Computed values

BaNiO3 (P63mc), +0.8% uniaxial strain along [1-100] by HSE06 => computed band gap E_g 3.2 eV
La1 P1 Se1 Sr1 (R3m, rhombohedral) by HSE06 => computed band gap E_g 1.6 eV
Li2 Na1 Sb1 (R3m, rhombohedral), in the unit cell of NaLi₂As by B3PW91 => computed band gap E_g 1.2 eV
La2 O3 (R-3c, rhombohedral) by HSE06 => computed band gap E_g 5.2 eV [expt.: La2 O3 (P-3m1): band gap 6.0 eV (approximate)]
Cs2 F6 Li1 Rb3 (C2, monoclinic) by HISS => computed band gap E_g 7.8 eV
P1 Sb1 Zn1 (P3m1, trigonal), in the unit cell of HgSbP by HSE06 => computed band gap E_g 0.0 eV
Na2CdOTe (P4/mmm) by HSE06 => computed band gap E_g 0.5 eV
4H-SnS₂, 4 GPa by HSE06+D3(BJ) => computed band gap E_g 1.8 eV [expt.: SnS2 (4-layer polytype, P63mc) at ambient pressure: band gap 2.22 eV (optical absorption)]